DFT results

Crystal, Symmetry, Case, Functional, Remark, Result, experiment
spinel CdGa2O4, "Fd-3m, cubic", "neutral interstitial hydrogen, 28-atom cell, from the pure elements", PBE, -, E_f 1.4 eV, -
β-brass (CuZn), "Pm-3m, cubic", -, PBEsol, doubtful: it includes the strain energy of another functional's geometry, ΔEf -0.1 eV per atom, formation enthalpy -24.1 kJ/mol (ordered)
Ba2ZrPbO6, "I4/m, tetragonal", -, r²SCAN+rVV10, -, VRH shear modulus G 71.12 GPa; Young's modulus (Voigt–Reuss–Hill average) 183.6 GPa; ΔE_mix vs. I4/mcm BaPbO3 and I4/mcm BaZrO3 -9.890 meV/atom; Hill-averaged Poisson ratio 0.290; longitudinal wave speed cL in a polycrystal 5.723 km s⁻¹; transverse acoustic velocity vT in polycrystalline form 3.111 km s⁻¹, -
Na8TiSn3O12, "C2, monoclinic", -, WC, -, calculated energy band gap 2.8 eV, -
TiPdSi2 (010), "P2_1/m, monoclinic", 7.0 Å film, r²SCAN+rVV10, -, density of states N(E) averaged over approximately EF ± 0.2 eV 0.563 states/eV per atom, -
B2 NiMn, Pm-3m, "(110) surface, 10.3 Å film", PBE, -, net magnetic moment μ 2.2 μ_B/atom, -
C15 TiCo2, "Fd-3m, cubic", "neutral cobalt vacancy, 24-atom cell, Ti-rich", PBEsol, "doubtful: the cells may be in different spin or electronic states, so their differences needn't come from the stated change", E_f 1.7 eV, -
Hf2Ta3NbN6, "P-6m2, hexagonal", "tungsten replacing niobium, 1 in 4", PBEsol, -, "a 2.986 Å; c 16.63 Å; doped-site bond distance d_avg, averaged over the 6 nearest neighbours 2.151 Å; atomic volume change ΔΩ/Ω0 -0.258 %", -
cubic Ti3Sb, -, -, optB88-vdW, "doubtful: the average over energy may be far from the value at the Fermi level itself, and can even change the other way", density of states N(E) averaged over approximately EF ± 0.4 eV 1.535 states/eV per atom, -
TaAsP, "C2/m, monoclinic", -, r2SCAN, -, calculated energy band gap 0.0 eV, -
TiMoSi2, "Pmn2_1, orthorhombic", -, PBE, -, a 3.964 Å; unit-cell parameter b 6.064 Å; c 4.854 Å; D_calc 5.694 g/cm^3; average nearest-neighbor distance ⟨dNN⟩ 2.520 Å; smallest interatomic separation 2.507 Å, -
rock-salt SrSe (110), -, 8.8 Å film, r2SCAN, -, electron affinity χ 1.9 eV, SrSe (Fm-3m): electron affinity 1.77 eV (temperature dependence of conductivity and thermionic emission)